First-principles data

r2SCAN meta-GGA gives ScGa2 [No. 191] a basal-plane ρλ of 16.85 10⁻¹⁶ Ω m² and a ρ × λ parallel to the c axis of 11.59 10⁻¹⁶ Ω m².
GGA-PBEsol gives VNb4 [R-3m] a basal-plane ρλ of 4.798 10⁻¹⁶ Ω m², a ρ × λ parallel to the c axis of 4.449 10⁻¹⁶ Ω m², a Poisson's ratio (Voigt–Reuss–Hill average) of 0.425, a longitudinal sound velocity vl (polycrystalline) of 5.119 km/s, a transverse wave speed cT in a polycrystalline solid of 1.844 km/s and a Debye temperature ΘD from the average sound velocity of 244.1 K. Measurements on V0.2Nb0.8 (alloy, Im-3m) find a Debye temperature of 275 K (calorimetric, low-temperature specific heat).